FeCoNi3 (P4/mmm) | DFT (r2SCAN) | bulk modulus K 212 GPa
TaNb3In2C2 (P3m1) | r2SCAN+rVV10 | bulk modulus K 179 GPa
Ce5CO4 (I4/m) | DFT (r2SCAN) | bulk modulus K 101 GPa
L12 ScIn3 (Pm-3m) | DFT-LDA | bulk modulus K 73 GPa
SrFeTeO6 (C2) | r2SCAN+rVV10 | bulk modulus K 105 GPa
YW15Rh48 (Fmm2) | DFT (PBEsol) | bulk modulus K 310 GPa
Hf2SnC MAX phase (P6_3/mmc) | DFT (r2SCAN) | bulk modulus K 148 GPa [observed: bulk modulus = 169 GPa (211 MAX phase, hexagonal, powder, 300 K, high-pressure energy-dispersive XRD in DAC)]
AgSc6S4 (Cmcm) | DFT (r2SCAN) | bulk modulus K 95 GPa
TlYTe2 (R-3m) | r2SCAN+rVV10 | bulk modulus K 36 GPa
PbZnB2O5 (C2) | r2SCAN+rVV10 | bulk modulus K 66 GPa
K3GdI3Cl3 (R3) | r2SCAN+rVV10 | bulk modulus K 15 GPa
A15 Mo3Si | DFT (PBEsol) | bulk modulus K 269 GPa
pyrochlore Ca2Nb2O7 | DFT (r2SCAN) | bulk modulus K 155 GPa
Ag8Sn3 (C2/m) | DFT (r2SCAN) | bulk modulus K 85 GPa
Cs2PbBr6 (Fm-3m) | r2SCAN+rVV10 | bulk modulus K 15 GPa
Sc3Os2Tl (P-3m1) | DFT (r2SCAN) | bulk modulus K 137 GPa
double perovskite Sr2CaUO6 | DFT (r2SCAN) | bulk modulus K 110 GPa
Sr2Mg2P3 (C2/m) | r2SCAN+rVV10 | bulk modulus K 56 GPa
Ho2SiI2 (R-3m) | r2SCAN+rVV10 | bulk modulus K 29 GPa
NaNbO2 (P6_3/mmc) | DFT (r2SCAN) | bulk modulus K 163 GPa
Ba3Ta4O12 (Im-3m) | DFT (r2SCAN) | bulk modulus K 204 GPa
K8Li8Pb7AlF48 (P312) | DFT (r2SCAN) | bulk modulus K 28 GPa
Pb4Se3S (P4/mmm) | r2SCAN+rVV10 | bulk modulus K 56 GPa
CuBe2GaTe4 (I-42m) | r2SCAN+rVV10 | bulk modulus K 60 GPa
Zr2Co2Al (Immm) | DFT (r2SCAN) | bulk modulus K 140 GPa
LiCu3 (I4/mmm) | DFT (PBEsol) | bulk modulus K 111 GPa
CdSnP2 chalcopyrite | r2SCAN+rVV10 | bulk modulus K 68 GPa
Ir3Sn4 (Pnma) | DFT (r2SCAN) | bulk modulus K 141 GPa
FeNiAs4 (P2_1/c) | DFT (r2SCAN) | bulk modulus K 121 GPa
CdInPSe (R3m) | DFT (r2SCAN) | bulk modulus K 59 GPa
ordered MoTe0.5Se1.5 (P3m1) | r2SCAN+rVV10 | bulk modulus K 48 GPa
ScNiRu (Imma) | DFT (r2SCAN) | bulk modulus K 179 GPa